According to DFT-r2SCAN, copper vanadium selenide (space group I-42m) has a formation energy of -0.43 eV per atom.

At the r2SCAN+rVV10 level, osmium sesquisilicide (space group P-4c2) shows a volume of 13.9 Å³ per atom. Measurements on Os2Si3 (P-4c2) find a volume of 13.75 Å³/atom (diffraction).

At the DFT-HSE06 level, BaGa2As2 (space group P21/c) shows a calculated least direct gap of 1.82 eV and a calculated band gap with spin-orbit coupling of 1.66 eV.

At the DFT-r2SCAN level, ScMoGe (space group P-62m) shows a density of 6.76 g/cm³, an energy above competing phases of 167 meV/atom, a cohesive energy of 4.96 eV/atom and a states at Fermi level of 0.51 per eV per atom.

According to DFT-r2SCAN, a F_{i} center in magnesium dimolybdate (space group P21/c) has a binding energy of one added F atom of 0.61 eV, a volume that one added F atom takes up of 4.2 Å³ and a change of the cell's net moment with one F atom added of 1 μB.

According to DFT-r2SCAN, a (11-21)-oriented Ti6O2N surface (space group P-31m) has a work function of 4.02 eV.

At the r2SCAN+U level, PbMg24Zn4Ni3O32 (space group I4/mmm) shows a bulk modulus of 168 GPa.

At the DFT-r2SCAN level, a (001)-oriented Ta5Ge3 surface (space group I4/mcm) shows a surface energy of 2.04 J/m².

At the DFT-r2SCAN level, lanthanum magnesium titanate (space group P21/c) shows a formation energy of -3.57 eV per atom.

At the r2SCAN+U level, AlV3O9 (space group C2/c) shows a net magnetic moment of 0.00 μB per atom.

At the DFT-r2SCAN level, LaTaSi3 (space group P63/mmc) (remark: −0.88 eV on another face) shows an adsorption energy of H by r2SCAN of -0.49 eV.

At the r2SCAN+rVV10 level, a (310)-oriented La5SnSe4 surface (space group I4/m) shows a surface energy of 0.72 J/m².